Computed values

ThCr2Si2-type SmCo2P2, -1.6% uniaxial strain along [001] | r2SCAN+SOC (remark: doubtful: the cells may be in different spin or electronic states, so their differences needn't come from the stated change) | density of states within about 0.2 eV of the Fermi level: 0.991 states/eV per atom | largest spin moment on one atom: 5.179 μB | largest orbital moment on one atom, in size: 0.728 μB
KrF3 (space group No. 14), at 1.5 GPa | r2SCAN+D3(BJ) | volume: 15 Å³/atom
Cs2NaCrI6 (space group P-3m1) | GGA-PBEsol | hole mass (harmonic mean over directions): 0.983 m_e | largest spin moment on one atom: 2.989 μB
C24H10F24N10Ir2 (space group No. 2) | rVV10 (remark: doubtful) | mean electron mass: 4.86 m_e
C5N4 (space group No. 161), +4.5% shear strain between [1-100] and [11-20] | mBJ (remark: doubtful) | hole mass (harmonic mean over directions): 3.229 m_e
FeS2I (space group No. 12), +4.5% biaxial strain in the (001) plane | GGA-PBEsol (remark: doubtful) | energy relative to the unstrained cell: 37.05 meV/atom
ScTaO4 (space group No. 30) | DD-r2SCANH | calculated band gap: 5.8 eV
SrCaO4 (space group No. 5) | r²SCAN | transverse speed of sound in a polycrystal: 3.206 km/s | elastic Debye temperature: 443.1 K
AuNiO2 (space group No. 15) | MS-PBEl | calculated band gap: 0.0 eV
Cr3AgSe8 (space group C2/m), spins ferromagnetic | HSEsol | net moment: 0.3 μB/atom
Ta2Nb2SiC2 (space group No. 160), R3m order with 43% unlike pairs | r²SCAN | lattice constant a: 3.115 Å | lattice constant c: 35.05 Å | density: 10.14 g/cm³ | mean distance to the nearest neighbour: 2.264 Å
RhCu2 (space group No. 63), on the lattice of NiCu2 | MACE-MPA-0 (machine-learned potential) | shear modulus (Hill average): 76.06 GPa | Young's modulus (Hill average): 210.9 GPa | Poisson's ratio (Hill average): 0.387 | longitudinal speed of sound in a polycrystal: 6.114 km/s | transverse speed of sound in a polycrystal: 2.630 km/s | elastic Debye temperature: 391.1 K
Zr2O (space group No. 136) | PET-MAD-S 1.6 (machine-learned potential) | volume: 16 Å³/atom
PbCd2S3 (space group No. 15) | PET-OMAD-S (machine-learned potential) | shear modulus (Hill average): 28.63 GPa | Young's modulus (Hill average): 74.69 GPa | Poisson's ratio (Hill average): 0.305 | longitudinal speed of sound in a polycrystal: 3.884 km/s | transverse speed of sound in a polycrystal: 2.059 km/s | elastic Debye temperature: 245.8 K
Sn3Ge5Se8 (space group No. 1) | DFT-LDA (remark: doubtful: it includes the strain energy of another functional's geometry) | energy relative to the Cm order with 75% unlike pairs: 0.872 meV/atom
Ni7Al2 (space group No. 164) | BEEF-vdW (remark: doubtful: it includes the strain energy of another functional's geometry) | energy of formation: -0.3 eV/atom
C20H20F6O4PS12 (space group No. 2) | r2SCAN+D3(BJ) | volume: 12 Å³/atom; vs lab value: volume 12.20 Å³/atom (293 K, diffraction)
alpha-AgSbS2 (space group C2/c), +1.2% biaxial strain in the (100) plane | GGA-PBEsol | mean electron mass: 0.71 m_e
Sn4Si3 (space group No. 160), +2% biaxial strain in the (0001) plane | vdW-DF2 | calculated band gap: 0.0 eV
C3H6N2S (space group P21/c) | r2SCAN+D3(BJ) | shortest distance from C to its first shell of neighbours: 1.088 Å | longest distance from C to its first shell of neighbours: 1.346 Å
Na2TlInBr4 (space group P2/m), P2/m order with 62% unlike pairs | HSE (remark: doubtful: it includes the strain energy of another functional's geometry) | energy relative to the P2/m order with 46% unlike pairs: 35.86 meV/atom
Sn2MnTe4 (space group C2/m), spins up-up-down | DFT-LDA | density of states within about 0.4 eV of the Fermi level: 0.505 states/eV per atom | spin polarisation near the Fermi level: 1.41 % | largest spin moment on one atom: 3.376 μB | energy relative to the parallel start: -18.45 meV per Mn atom
Ag5Pt4Ni (space group No. 47) | GGA-PBEsol | longitudinal speed of sound in a polycrystal: 3.941 km/s | transverse speed of sound in a polycrystal: 1.561 km/s | elastic Debye temperature: 212.0 K
LiOsBr6 (space group No. 166), at 1 GPa | r²SCAN | calculated band gap: 0.0 eV